trigonal CdCo2F6 (space group P-31m)
functional: PBEsol
incompressibility: 90 GPa

tetragonal YbNi4P2 (space group P4_2/mnm), (001) surface plane, d_slab = 3.5 Å
functional: r2SCAN+rVV10
theoretical bandgap energy: 0.00 eV
experimental value: bulk YbNi4P2 (P42/mnm): band gap 0 eV (metallic, no gap)

tetragonal YZr4Ru5 (space group P4/mmm), (110) surface plane, d_slab = 9.2 Å
functional: HISS
theoretical bandgap energy: 0.00 eV

orthorhombic MgHgS2 (space group Pmc2_1), (010) surface plane, d_slab = 14.0 Å
functional: HSE06
theoretical bandgap energy: 2.45 eV

cubic MgPtNiAl (space group F-43m)
functional: PBEsol
density of states within about 0.4 eV of the Fermi energy: 0.490 states/eV per atom

Al2O3 (space group Pbcn), Zr substituting for Al, 1 in 16
functional: DD-r2SCANH
theoretical widest gap in the density of states around EF: 5.405 eV
theoretical energy gap between occupied and unoccupied states: 3.540 eV
net spin magnetisation per cell: 1 μ_B
experimental value: undoped Al2O3 (R-3c): band gap 8.8 eV

Cs2LiIrBr6 (space group P-3m1)
functional: HISS
electron effective mass: 1.12 mₑ

tetragonal Mo4Rh5Zn (space group P4/mmm), (101) surface plane, d_slab = 5.4 Å
functional: PBEsol
E_surf: 2.94 J/m^2

monoclinic PdGeSe3 (space group C2/m), Si-for-Ge substitution (Si(Ge)), 1 in every 6 substituted
functional: HSE06
theoretical widest gap in the density of states around EF: 1.692 eV
theoretical energy gap between occupied and unoccupied states: 1.692 eV

MnCo2Al, (110) film, about 10 Å thick, with Si for the outermost Al
functional: r2SCAN
density of states within about 0.2 eV of the Fermi energy: 0.376 states/eV per atom
spin polarization near the Fermi level: 39.82 %
maximum local spin moment: 3.633 μ_B

In7P6As (space group P1), neutral In vacancy (site 1 of 7), 28-atom cell
functional: r2SCAN
remark: doubtful: the moment doesn't fit the electron count, so bands are partly filled on this k-mesh
net spin magnetisation per cell: 0.663 μ_B
maximum local spin moment: 0.149 μ_B

tetragonal Ca2MgIn3Zn8 (space group P-4m2)
functional: PBEsol
volume: 19.4 A^3/atom

rhombohedral PtCoO2 (space group R-3m)
functional: r2SCAN-L
density of states within about 0.4 eV of the Fermi energy: 0.220 states/eV per atom

Ta3VCr7Al (space group P3m1), neutral Ta vacancy (next to 1 Al, 12 Cr and 3 Ta), 36-atom cell
functional: LAK
density of states within about 0.4 eV of the Fermi energy: 0.810 states/eV per atom

tetragonal ZrTiPd (space group P4/nmm), W-for-Zr substitution (W(Zr)), 1 in every 8 substituted
functional: PBEsol
substitution energy E_sub: 1.13 eV

rhombohedral BaRhCu2 (space group R-3m), (11-20) surface plane, d_slab = 4.3 Å
functional: rev-vdW-DF2
work function φ: 3.77 eV